{"compound": "ScAgSe₂", "space_group": "No. 19", "method": "GW (G0W0@r²SCAN)", "calculated lowest direct band-gap energy E_dir [eV]": 1.913}
{"compound": "NbSbO₅", "space_group": "No. 129", "method": "sX-LDA", "calculated lowest direct band-gap energy E_dir [eV]": 3.853}
{"compound": "Ga2Zn2O5", "space_group": "P-3m1", "method": "AM05", "calculated lowest direct band-gap energy E_dir [eV]": 1.747}
{"compound": "WMoSSe₃", "space_group": "No. 11", "system": "at 1.5 GPa", "method": "GW (G0W0@PBE)", "calculated lowest direct band-gap energy E_dir [eV]": 1.566}
{"compound": "cubic perovskite AgTaO₃", "system": "on the lattice of KTaO3", "method": "PBEsol", "calculated lowest direct band-gap energy E_dir [eV]": 2.166}
{"compound": "CuGaSi₂O₆", "space_group": "No. 146", "system": "+2% biaxial strain in the (0001) plane, other dimensions held", "method": "TASK", "calculated lowest direct band-gap energy E_dir [eV]": 1.249}
{"compound": "CdZnSe₂", "space_group": "No. 26", "method": "r²SCAN", "calculated lowest direct band-gap energy E_dir [eV]": 1.349, "experimental value": "CdZnSe2 (alloy, F-43m): band gap = 2.1 eV (experimental value quoted from Adachi's 2009 compilation)"}
{"compound": "In₂Al₂PSb₃", "space_group": "No. 160", "method": "HSE06", "calculated lowest direct band-gap energy E_dir [eV]": 0.255}
{"compound": "Hf2Sn3S4Se6", "space_group": "P3m1", "system": "+1.5% biaxial strain in the (0001) plane", "method": "B3LYP", "calculated lowest direct band-gap energy E_dir [eV]": 2.215}
{"compound": "Ba₅As₂OSe", "space_group": "No. 123", "method": "revTPSS", "calculated lowest direct band-gap energy E_dir [eV]": 0.669}
{"compound": "ScAsO4", "space_group": "P21/c", "method": "TASK", "calculated lowest direct band-gap energy E_dir [eV]": 3.281}
{"compound": "Mg2SiGeO6", "space_group": "P1", "system": "+0.75% uniaxial strain along [001]", "method": "HSE06@PBE", "calculated lowest direct band-gap energy E_dir [eV]": 2.554}
{"compound": "RbMg4Sb3", "space_group": "P4/mmm", "system": "+1% uniaxial strain along [001]", "method": "QSGW", "calculated lowest direct band-gap energy E_dir [eV]": 1.925}
{"compound": "C4H4O2", "space_group": "P21", "system": "at 1 GPa", "method": "HSE06+D3", "calculated lowest direct band-gap energy E_dir [eV]": 4.943}
{"compound": "LiCuS", "space_group": "No. 63", "method": "HSE06", "calculated lowest direct band-gap energy E_dir [eV]": 2.137}
{"compound": "C₁₀H₆Se₂", "space_group": "No. 2", "system": "+2% biaxial strain in the (001) plane, other dimensions held", "method": "HSE06+D3", "calculated lowest direct band-gap energy E_dir [eV]": 3.276}
{"compound": "B₄P₃As", "space_group": "No. 121", "system": "-3% uniaxial strain along [001]", "method": "DD-RSH-CAM", "calculated lowest direct band-gap energy E_dir [eV]": 1.477}
{"compound": "K₃Tl₂Br₅", "space_group": "No. 139", "method": "LDA", "calculated lowest direct band-gap energy E_dir [eV]": 2.508}
{"compound": "Sn₄GeTe₅", "space_group": "No. 79", "system": "+3% biaxial strain in the (001) plane, other dimensions held", "method": "HSE06", "calculated lowest direct band-gap energy E_dir [eV]": 0.879}
{"compound": "InAl₃As₃P", "space_group": "No. 38", "system": "+1.5% shear strain between [100] and [001]", "method": "LDA", "calculated lowest direct band-gap energy E_dir [eV]": 1.052}
{"compound": "C₆N₄", "space_group": "No. 14", "system": "+1.6% biaxial strain in the (010) plane", "method": "DD-RSH-CAM", "calculated lowest direct band-gap energy E_dir [eV]": 4.615}
{"compound": "Au₂AlGaO₄", "space_group": "No. 166", "method": "r²SCAN", "calculated lowest direct band-gap energy E_dir [eV]": 2.195}
{"compound": "Pb₂SnS₂Te", "space_group": "No. 156", "method": "r²SCAN", "calculated lowest direct band-gap energy E_dir [eV]": 0.490}
{"compound": "Zn₃CdHg₂S₆", "space_group": "No. 1", "method": "r²SCAN", "calculated lowest direct band-gap energy E_dir [eV]": 1.345}